Computed values

Formula	Space group	Case	Theory	Remark	Result	experimental value
FeAl	Pm-3m	-	PBEsol	-	density of states within about 0.2 eV of the Fermi level 1.102 states/eV per atom; mean Fermi velocity 3.066 10⁵ m/s; spin polarisation near the Fermi level -75.17 %; largest spin moment on one atom 0.749 μB	ordered moment = 0 μB (for Fe)
Mn2SSe	C222	-	PBE	-	mean electron mass 1.19 electron masses	-
AsIn3P2	No. 44	-	PBE+D4	-	volume 26.7 Å³ per atom	-
HgMgSeTe	P4/mmm	-	PBEsol	-	lattice constant a 4.069 Å; lattice constant c 5.900 Å; density 7.335 g/cm³; mean distance to the nearest neighbour 2.877 Å	-
O5Ta2	No. 8	+1.5% shear strain between [001] and [010]	LAK	-	calculated band gap 3.81 eV	unstrained O5Ta2 (phase not stated): band gap = 3.9 eV
N2Rb	No. 139	-	PBE	-	energy of formation -0.32 eV per atom	-
GeN2Zn	No. 160	-	PET-MAD-S 1.6 (machine-learned potential)	without LO-TO splitting	top optical phonon 800 cm⁻¹	GeN2Zn (Pna21): highest zone-centre phonon = 785.9 cm⁻¹ (single crystal, polarized micro-Raman)
GaInS6Sc2	No. 8	-2% biaxial strain in the (001) plane	LDA	-	calculated band gap 1.16 eV	-
Co2Ag3Cu11	P3m1	-0.8% uniaxial strain along [0001]	LDA	-	net moment 0.18 μB per atom	-
Si4TaTi2Zr	No. 25	at 9 GPa	PBE	-	density of states within about 0.2 eV of the Fermi level 0.504 states/eV per atom	-
O6Pb2TiZr	No. 123	on the lattice of Ba2ZrTiO6	MACE-MPA-0 (machine-learned potential)	without LO-TO splitting	top optical phonon 700 cm⁻¹	-
Si2VZr	No. 47	-	r2SCAN	-	density of states within about 0.2 eV of the Fermi level 0.679 states/eV per atom	-
LiNi2Tl	No. 194	-	SevenNet-l3i5 (machine-learned potential)	-	bulk modulus 77 GPa	-
Hf2GeSiO8	R3m	-	MACE-MPA-0+D3(BJ) (machine-learned potential)	without LO-TO splitting	top optical phonon 985 cm⁻¹	-
CuPt-ordered AlAs2Ga	-	-	MACE-MPA-0 (machine-learned potential)	-	energy of formation -0.42 eV per atom	-
cubic O3PbTi	No. 221	-	PBE	-	shear modulus (Hill average) 92.23 GPa; Young's modulus (Hill average) 234.9 GPa; elastic constant C11 281.4 GPa; elastic constant C12 118.5 GPa; elastic constant C44 100.2 GPa	C11 = 234 GPa (cubic paraelectric, 783 K), C44 = 62 GPa (cubic paraelectric, 783 K); O3PbTi (P4mm): Young's modulus = 81 GPa (298 K)
L12 Fe3Pd	Pm-3m	-	PBEsol	-	bulk modulus 185 GPa	-
AgCu3I4	No. 215	-	LDA	-	energy of formation -0.34 eV per atom	-
NaS3V	No. 161	-	PBEsol	-	volume 18.9 Å³ per atom	-
β-GaNi	-	-	SevenNet-0 (machine-learned potential)	-	volume 12.4 Å³ per atom	volume = 12.09 Å³/atom (diffraction)
CrNbCSi	R3m	at 4.5 GPa	PBEsol	-	change in volume -2.152 %	-
AsCr2	No. 129	-	PET-OMat-S (machine-learned potential)	-	volume 13.4 Å³ per atom	volume = 13.64 Å³/atom (diffraction)
Cd3Ga2O6	R3m	+1.5% uniaxial strain along [11-20]	PBEsol	-	calculated band gap 0.00 eV	-
Li2Sr2Mg2O5	P-3m1	-	MACE-MPA-0 (machine-learned potential)	-	bulk modulus 100 GPa	-